First-principles data

LiFeAs2O7 (No. 5), Si on the As site (Si_As), substitution level 1/6; r2SCAN; calculated largest Eg near the Fermi energy: 0.777 eV; calculated occupied-unoccupied gap: 0.283 eV
high-pressure UO3, Se on the O site (Se_O) (site 1 of 3), substitution level 1/24; PBEsol; calculated largest Eg near the Fermi energy: 1.058 eV; calculated occupied-unoccupied gap: 1.058 eV [measured: undoped UO3 (Pm-3m): band gap 2.17 eV (experimental value quoted from Idriss)]
ZrSe2 (No. 12), P on the Se site (P_Se), substitution level 1/24; HSE06+D3(BJ); calculated largest Eg near the Fermi energy: 0.436 eV; calculated occupied-unoccupied gap: 0.000 eV [measured: undoped ZrSe2 (phase not stated): band gap 1.2 eV (single crystal, 298 K, indirect, E perpendicular to c, optical transmission)]
Cd3STe2 (Imm2), neutral Te vacancy, 30-atom cell; PBEsol; calculated largest Eg near the Fermi energy: 1.052 eV; calculated occupied-unoccupied gap: 1.052 eV
La3Y6In9BiTe17 (No. 1); HSE06; calculated largest Eg near the Fermi energy: 0.270 eV; calculated occupied-unoccupied gap: 0.000 eV
CuB2SnO6 (No. 2); PBEsol; calculated largest Eg near the Fermi energy: 1.556 eV; calculated occupied-unoccupied gap: 0.526 eV
Mg15BeC32 (Immm); HSE06; calculated largest Eg near the Fermi energy: 3.733 eV; calculated occupied-unoccupied gap: 3.733 eV
lithium niobite (LiNbO2), Mn on the Nb site (Mn_Nb), substitution level 1/8; HSE06 (remark: doubtful); calculated largest Eg near the Fermi energy: 0.588 eV
Ga3Al4P3Sb4 (No. 8), neutral Ga vacancy (V_Ga) (next to 4 Sb), periodic cell with 42 atoms; HSE06; calculated largest Eg near the Fermi energy: 0.632 eV; calculated occupied-unoccupied gap: 0.000 eV
InGa2Al5P8 (No. 6); LDA; calculated largest Eg near the Fermi energy: 1.427 eV; calculated occupied-unoccupied gap: 1.427 eV
α-GeTe; PBEsol (remark: doubtful: the k-points may have missed a band edge, or a crossing of bands); calculated largest Eg near the Fermi energy: 0.569 eV; calculated occupied-unoccupied gap: 0.569 eV [measured: optical gap 0.5 eV]
cubic AlAs; HSE06; calculated largest Eg near the Fermi energy: 2.094 eV; calculated occupied-unoccupied gap: 2.094 eV [measured: band gap 2.2 eV (zinc blende, 300 K)]
LiScPb2O6 (No. 146), In on the Pb site (In_Pb) (site 1 of 2), with 12.5% indium; HSE06 (remark: doubtful: the cells may be in different spin or electronic states, so their differences needn't come from the stated change); calculated largest Eg near the Fermi energy: 1.877 eV; calculated occupied-unoccupied gap: 0.000 eV
CaSiO3-walstromite, Sc on the Ca site (Sc_Ca) (site 1 of 3), substitution level 1/6; r²SCAN+D3(BJ)-ATM; calculated largest Eg near the Fermi energy: 5.563 eV; calculated occupied-unoccupied gap: 0.000 eV
Ga2S2Te (I41md), Bi substituting for S, 1 in 16; TM; calculated largest Eg near the Fermi energy: 1.361 eV; calculated occupied-unoccupied gap: 0.218 eV
TaSe2H (R3m), neutral H vacancy, 28-atom cell; HSE06+D3(BJ); calculated largest Eg near the Fermi energy: 0.772 eV; calculated occupied-unoccupied gap: 0.284 eV; net magnetic moment of the simulation cell (spin only): 1 Bohr magnetons; largest single-site spin moment (m_max): 0.207 Bohr magnetons